First-principles data

PtPdSe3S (P21, monoclinic) / HSEsol / calculated band gap Eg: 1.0 eV
ordered GaTe0.5Se0.5 (P63mc, hexagonal), freestanding sheet, 3 layers / SCAN / calculated band gap Eg: 0.9 eV [measured: GaTe0.5Se0.5 (alloy, monoclinic, C2/m): band gap 1.8 eV (nanostructure, photoluminescence)]
ordered Al0.75Ga0.25As (P-43m, cubic) / hybrid DFT (HSE06) / calculated band gap Eg: 1.9 eV [measured: Al0.75Ga0.25As (alloy, F-43m): band gap 2.0 eV (300 K, indirect, Schottky barrier photoresponse)]
β-Mg2Si, (110) face, 4.5 Å film / PBE+D3(BJ) / calculated band gap Eg: 0.5 eV [measured: bulk Mg2Si (antifluorite, Fm-3m): band gap 0.77 eV (0 K, indirect)]
Nb4C3N (Pm-3m, cubic) / DFT (PBE) / calculated band gap Eg: 0.0 eV
Bi3SbTe6 (Cm, monoclinic) / PBE+D3(BJ) / calculated band gap Eg: 0.2 eV
ordered Mg0.5Zn0.5O (P4/mmm, tetragonal) / hybrid DFT (HSE06) / calculated band gap Eg: 3.4 eV [measured: Mg0.5Zn0.5O (alloy, P63mc): band gap 4.5 eV (film)]
SnPbZrTiO6 (Pmm2) / GW (G0W0 from PBE) / calculated band gap Eg: 2.8 eV
BiCl3 (Pm-3m) / GLLB-SC / calculated band gap Eg: 2.4 eV
Li2CO3 (C2/m, monoclinic) / HSE06@PBE / calculated band gap Eg: 6.6 eV [measured: Li2CO3 (C2/c): optical gap 7.5 eV (roughly, between 7.1 and 7.6 eV by the onset's assumed shape, at 295 K, by reflection electron energy loss spectroscopy)]
GaAlO3 (R-3, rhombohedral), (10-11) face, 16.3 Å film / HSE06@PBE / calculated band gap Eg: 4.3 eV [measured: GaAlO3 (alloy, R-3c): band gap 6.45 eV (film, XPS energy-loss onset)]
Cs2SnBr3Cl3 (Fmm2) / DFT (PBEsol) / calculated band gap Eg: 1.6 eV
PtPdSi2 (Pmn21), (100) surface, 5.4 Å film / DFT (r2SCAN) / calculated band gap Eg: 0.0 eV
Ag2TaSbO6 (R-3, rhombohedral) / mBJ / calculated band gap Eg: 1.9 eV
ThCr2Si2-type BaRu2As2, (101) face, 7.9 Å film / DFT (PBE) / calculated band gap Eg: 0.0 eV [measured: bulk BaRu2As2 (I4/mmm): band gap 0 eV (metallic, no gap)]
W3GeSi5 (Fmm2, orthorhombic), (100) face, 6.8 Å film / r2SCAN+SOC / calculated band gap Eg: 0.0 eV
scheelite-type ZrGeO4 / hybrid DFT (HSE06) / calculated band gap Eg: 5.7 eV
face-centered cubic Ir, (110) face, 8.1 Å film / DFT (r2SCAN) / calculated band gap Eg: 0.0 eV [measured: bulk Ir (Fm-3m): band gap 0 eV (a metal, no gap)]
ordered Cd0.5Zn0.5Te0.75Se0.25 (Fmm2, orthorhombic) / hybrid DFT (HSE06) / calculated band gap Eg: 1.5 eV
ZrSe2 (Pca21), (100) surface, 10.0 Å film / HSE06@PBE / calculated band gap Eg: 1.6 eV [measured: bulk ZrSe2 (P-3m1): band gap 1.2 eV]
Ga2AlP3 (Imm2, orthorhombic) / DFT (LDA) / calculated band gap Eg: 1.6 eV
cubic SrTiO3 (Pm-3m) / DFT (PBE) / calculated band gap Eg: 1.8 eV [measured: band gap 3.2 eV (bulk)]
MgTa2O6 (P42/mnm), (001) surface, 4.6 Å film / DFT (PBEsol) / calculated band gap Eg: 1.6 eV [measured: bulk MgTa2O6 (P42/mnm): band gap 4.28 eV (absorption edge in optical transmission)]
Ti2SeS (Imm2), (100) surface, 8.4 Å film / DFT (r2SCAN) / calculated band gap Eg: 0.0 eV